Calculated properties

compound, symmetry, case, method, result, experimental value
Sn5Ge3, Cm, "+3% uniaxial strain along [010], other dimensions held", LDA, D(E) averaged from about 0.2 eV below to about 0.2 eV above E_F 0.096 states/eV per atom, -
tetragonal Hg1 P1 Sb1 Zn2, P4mm, -, PBEsol, D(E) averaged from about 0.2 eV below to about 0.2 eV above E_F 0.361 states/eV per atom, -
Ti2NbN3, I4/mmm, "+2.25% biaxial strain in the (001) plane, other dimensions held", LAK, D(E) averaged from about 0.2 eV below to about 0.2 eV above E_F 0.458 states/eV per atom, -
L10 PtFe, P4/mmm, -, PBEsol, D(E) averaged from about 0.2 eV below to about 0.2 eV above E_F 0.639 states/eV per atom; average v_F 5.220 10⁵ m/s; spin polarization near the Fermi level -35.91 %; largest single-site spin moment (m_max) 2.832 Bohr magnetons, "ordered moment 2.8 μB (for Fe, by neutron diffraction, on a bulk sample)"
tetragonal C2 N3 Ti5, I4/mmm, "+1% (110) biaxial strain, out-of-plane dimension fixed", revTPSS, D(E) averaged from about 0.2 eV below to about 0.2 eV above E_F 0.336 states/eV per atom, -
trigonal LaGe2 (lanthanum germanide), P-3m1, -, TPSS, D(E) averaged from about 0.2 eV below to about 0.2 eV above E_F 0.605 states/eV per atom; average v_F 5.782 10⁵ m/s, -
B19 WIr, -, -, PBEsol, D(E) averaged from about 0.2 eV below to about 0.2 eV above E_F 0.603 states/eV per atom; average v_F 5.889 10⁵ m/s; unscreened plasma energy averaged over polarisation directions 6.685 eV; direction-averaged ρλ 7.345 10⁻¹⁶ Ω m², -
cubic Ag, Fm-3m, -, PBE, D(E) averaged from about 0.2 eV below to about 0.2 eV above E_F 0.275 states/eV per atom; average v_F 13.92 10⁵ m/s; Voigt–Reuss–Hill shear modulus 27.21 GPa; Young's modulus E in the Hill approximation 74.24 GPa; second-order elastic constant C11 110.8 GPa; second-order elastic constant C12 81.53 GPa, "shear modulus 29 GPa (polycrystal, cast block, average over directions, torsion), Young's modulus 79 GPa (fcc), C11 124 GPa (single crystal, 300 K), C12 91.5 GPa (single crystal, 293 K, ultrasonic)"
D03 Fe3Ga, -, -, MS2, D(E) averaged from about 0.2 eV below to about 0.2 eV above E_F 1.040 states/eV per atom; average v_F 2.655 10⁵ m/s; spin polarization near the Fermi level -58.71 %; largest single-site spin moment (m_max) 2.425 Bohr magnetons, "ordered moment 2.18 μB (for Fe, 298 K, site D)"
rhombohedral LaBiFe2O6 (lanthanum bismuth iron oxide), R3, (0001) in-plane biaxial strain of +1.6%, LDA, D(E) averaged from about 0.2 eV below to about 0.2 eV above E_F 0.734 states/eV per atom; spin polarization near the Fermi level -52.24 %; largest single-site spin moment (m_max) 3.053 Bohr magnetons, -
tetragonal Ti3NbN4 (titanium niobium nitride), P4/mmm, "ε_[110] = -1.2%, uniaxial", PBE, D(E) averaged from about 0.2 eV below to about 0.2 eV above E_F 0.428 states/eV per atom; uniaxial stress (tension positive) -7.242 GPa, -
tetragonal Ru-Ir-Ni-Al compound Ru2IrNi2Al5, P4mm, (001) in-plane biaxial strain of +0.75%, PBEsol, D(E) averaged from about 0.2 eV below to about 0.2 eV above E_F 0.452 states/eV per atom; energy relative to the unstrained structure 1.492 meV atom⁻¹; mean in-plane stress (negative in compression) 2.667 GPa, -
tetragonal Ru-Ir-Cu-Al compound Ru2IrCuAl2, P4/mmm, -, PBEsol, D(E) averaged from about 0.2 eV below to about 0.2 eV above E_F 0.975 states/eV per atom, -
TiNbCo6, P4/mmm, +1.5% biaxial strain in the (001) plane, r2SCAN, D(E) averaged from about 0.2 eV below to about 0.2 eV above E_F 0.832 states/eV per atom; energy relative to the unstrained structure 5.359 meV atom⁻¹; mean in-plane stress (negative in compression) 5.195 GPa, -
Nb2Se3Te, P3m1, at 4 GPa, LDA, D(E) averaged from about 0.2 eV below to about 0.2 eV above E_F 0.983 states/eV per atom, -
monoclinic ordered Sn0.375Ge0.625, Pm, -, r2SCAN, D(E) averaged from about 0.2 eV below to about 0.2 eV above E_F 0.084 states/eV per atom, -